| formula | space group | case | experiment | functional | result |
|---|---|---|---|---|---|
| CaCu3Ni2W2O12 | Pn-3 | - | - | r2SCAN+U | mean atomic volume 10.4 Å^3/atom |
| CuI | P-3m1 | - | CuI (marshite, F-43m): formation enthalpy = -67.8 kJ/mol (298 K) | r2SCAN+rVV10 | formation enthalpy -0.18 eV per atom |
| ZnCr2(PO4)2 | C2/c | - | - | r2SCAN+U | mass density 3.77 g/cm^3; energy relative to the most stable decomposition products 95 meV/atom |
| Au2HgIn | Pmmn | - | - | r2SCAN+rVV10 | B0 78 GPa |
| InAlSn3N4 | P3m1 | - | - | r2SCAN+rVV10 | magnetization M 0.00 μ_B/atom |
| Ba2BiCoO5 | P-1 | - | - | r2SCAN+U | formation enthalpy -2.08 eV per atom |
| V(AsO4)F | C2/c | - | - | r2SCAN+U+rVV10 | magnetization M 0.14 μ_B/atom |
| NiFe3O5F | P2_1 | - | - | r2SCAN+U | mass density 5.27 g/cm^3; energy relative to the most stable decomposition products 30 meV/atom |
| Co2BPSe6 | P2_1/m | - | - | r2SCAN+rVV10 | formation enthalpy -0.33 eV per atom |
| Y2GeTe4 | C2 | - | - | r2SCAN+rVV10 | mean atomic volume 32.5 Å^3/atom |
| HfRuPo | F-43m | - | - | DFT (r2SCAN) | mass density 12.39 g/cm^3; energy relative to the most stable decomposition products 216 meV/atom; cohesive energy per atom 5.35 eV per atom; DOS at the Fermi level 0.05 per eV per atom |
| K3DyF6 | P-62m | - | - | DFT (r2SCAN) | B0 17 GPa |
| KCaGd3Y2O5Cl6 | P31m | - | - | DFT (r2SCAN) | formation enthalpy -3.09 eV per atom |
| Li2MgO2 | I41/acd | no spin | - | r2SCAN+U | calculated E_gap 4.72 eV |
| Mg7Mn2V3O12 | P-1 | - | - | r2SCAN+U | G-modulus 113 GPa; E-modulus 277 GPa |
| NbGe6 | C2 | - | - | DFT (r2SCAN) | magnetization M 0.00 μ_B/atom |
| HfTi2O5 | Cmcm | - | - | r2SCAN+U | largest site-resolved magnetic moment 0.69 μB; saturation magnetic polarisation Js 0.00 T; energy gain of the FM state over the most stable alternative spin configuration -6 meV per magnetic atom |
| CuGeC | P3 | - | - | DFT (r2SCAN) | formation enthalpy 0.07 eV per atom |
| Hf2Ag3B3 | Imm2 | - | - | DFT (r2SCAN) | mean atomic volume 13.7 Å^3/atom |
| Ti2CrMn | Fm-3m | (210) surface | - | DFT (r2SCAN) | work function φ 3.82 eV |
| Ba7Cu3Nb4O21 | R3 | - | - | DFT (r2SCAN) | G-modulus 75 GPa; E-modulus 190 GPa |
| BaYCuO3 | P2_1/m | - | - | DFT (r2SCAN) | formation enthalpy -2.66 eV per atom |
| Ta3W | P4/nmm | - | - | DFT (r2SCAN) | mean atomic volume 17.4 Å^3/atom |
| Cs4SnTe4 | I-42m | - | - | a learned potential, quasi-harmonic to first order, on a structure that the potential relaxed and DFT didn't | orientationally averaged coefficient of linear thermal expansion α at 300 K from a machine-learned interatomic potential 24.0 10⁻⁶/K; average Grüneisen parameter at 300 K from a machine-learning potential 1.20; constant-volume temperature derivative of pressure at 300 K from a machine-learned force field 1.00 MPa/K; linear thermal expansion coefficient along the a axis at 300 K from a machine-learning potential 29.2 10⁻⁶/K; b-axis CTE at 300 K (ML potential) 29.2 10⁻⁶/K; thermal expansion coefficient along the c axis at 300 K from a machine-learned potential 13.5 10⁻⁶/K |
| hexagonal CoS | - | - | volume = 12.66 Å³/atom (diffraction) | r2SCAN+rVV10 | mean atomic volume 12.9 Å^3/atom |
| InSb | Pmma | start: HSE06 | - | G₀W₀@HSE06 with spin-orbit coupling | G0W0 class margin 1.68 eV |
| Na2NbSe3 | P-31m | bands: r2scan, kelvin: 300 | - | r2SCAN+DMFT on the frontier bands at 300 K | z component of the instantaneous local moment in frontier-band DMFT 1.02 μB |
| LiScO2 | I4_1/amd | - | - | DD-RSH-CAM | calculated difference between the lowest direct and fundamental band gaps (E_dir − Eg) in DD-RSH-CAM 0.05 eV |
| Nb8C | P2_1 | - | - | DFT (r2SCAN) | magnetization M 0.00 μ_B/atom |
| CuMnOSe | P4/nmm | - | - | r2SCAN+rVV10 | largest site-resolved magnetic moment 3.65 μB; saturation magnetic polarisation Js 0.00 T; absolute spin polarisation at the Fermi level 0.00 %; energy gain of the FM state over the most stable alternative spin configuration -35 meV per magnetic atom |
| TlMg2OsO6 | P-1 | - | - | hybrid DFT (HSE06) | formation enthalpy -1.58 eV per atom |
| VMn3C | P4/mmm | - | - | DFT (r2SCAN) | calculated E_gap 0.00 eV |